According to r2SCAN, Sc3SiC in Pm-3m has a bulk modulus B of 114 GPa.
According to r2SCAN, FeN₁₆Pt₇ in R3̄ has a bulk modulus B of 304 GPa.
At the r2SCAN+rVV10 level, AlC₃Sc₃ in Pmma shows a bulk modulus B of 105 GPa.
At the r2SCAN level, Nb₂O₁₂Y₅ in P1̄ shows a bulk modulus B of 160 GPa.
At the r2SCAN+rVV10 level, In₂SeSi in I4̄2d shows a bulk modulus B of 54 GPa.
At the r2SCAN+rVV10 level, NaInSe2 in I-42d shows a bulk modulus B of 25 GPa.
At the r2SCAN level, ScZr2Sb in I-4 shows a bulk modulus B of 93 GPa.
According to r2SCAN, shandite-type In₂Ni₃Se₂ has a bulk modulus B of 80 GPa.
According to r2SCAN, MgTc₂Zr₃ in Fd3̄m has a bulk modulus B of 134 GPa.
According to r2SCAN+D4, hexagonal boron nitride has a bulk modulus B of 142 GPa. Measurements on it find a bulk modulus of 25.6 GPa (hexagonal layered, AA' stacking).
At the r2SCAN+U level, MgCoAs2O7 in P1 shows a bulk modulus B of 111 GPa.
According to r2SCAN, CaFeNaO₆Re in P2₁ has a bulk modulus B of 152 GPa.
According to r2SCAN, CrGe2 in P6222 (no spin) has a bulk modulus B of 160 GPa.
According to r2SCAN+rVV10, ordered CdTe₀.₇₅S₀.₂₅ in Pmm2 has a bulk modulus B of 46 GPa.
At the r2SCAN level, AlO₅SrTa in C2/c shows a bulk modulus B of 129 GPa.
According to r2SCAN, TiW₇ in Im3̄m has a bulk modulus B of 294 GPa.